How well do first-principles methods describe C10H16O10Zn (P-1)?

Volume. Calculations give 8.41 Å³/atom with r2SCAN+rVV10. In the lab it is 9.01 Å³/atom (293 K, diffraction).